Within DFT-r2SCAN, In3AlB2N6 (space group Cm) is found to have an average DOS within approximately ±0.4 eV of the Fermi level of 0.051 states/eV per atom. B2 RuAl (space group Pm-3m) was studied in SevenNet-l3i5 (machine-learned potential), where its atomic volume equals 13.6 Å^3/atom. Experiment gives RuAl (Pm-3m) a volume of 13.39 Å³/atom (diffraction).